Simulation summary

Crystal  Space group  System  Method  Remark  Result  experimental value
monoclinic ordered In$_{0.6}$Al$_{0.4}$Sb  C2/m, no. 12  -  DFT-r2SCAN  -  ⟨d$_{NN}$⟩ (Sb site, 6-fold coordination) 2.980 angstrom  -
monoclinic MgGeO$_3$  P2$_1$/m, no. 11  -  rev-vdW-DF2  without LO-TO splitting  maximum zone-center phonon frequency (no LO-TO splitting) 834 cm^-1  MgGeO3 (R-3): highest zone-centre phonon = 719 cm⁻¹ (powder, 293 K, Raman spectroscopy)
BaIrRh2In4  R-3m  -  PET-OMAD-S (machine-learned potential)  -  stiffness matrix element C44 37.62 GPa; Poisson's ratio (Hill) 0.274; speed of sound (longitudinal, polycrystalline) 3.591 km/s; speed of sound (shear waves, polycrystal) 2.005 km/s; Debye temperature (elastic) 237.2 K  -
tetragonal Fe$_5$Mn$_2$Ti  I4/mmm, no. 139  at 5 GPa  DFT (LDA)  doubtful  mean atomic volume 10.2 Å3/atom  -
tetragonal VO$_2$  I4$_1$/amd, no. 141  -  PBEsol+DMFT  -  maximum PM-phase persistent d-shell moment 0.798 μ_B; maximum short-time (τ = 0) d-shell moment 1.579 μ_B; quasiparticle mass renormalisation 2.358  -
triclinic C$_{16}$H$_{16}$N$_2$Se$_4$  P-1, no. 2  -  DFT (LDA)  -  theoretical band gap 1.15 eV  -
monoclinic SnY$_2$Te$_4$  Cm, no. 8  at 1.5 GPa  DFT-PBEsol  -  mean atomic volume 31.9 Å3/atom  -
B19 RhMo  -  (100) biaxial strain, ε = -1%  vdW-DF3-opt2  -  theoretical band gap 0.00 eV  unstrained RhMo (phase not stated): band gap = 0 eV (a metal, no gap)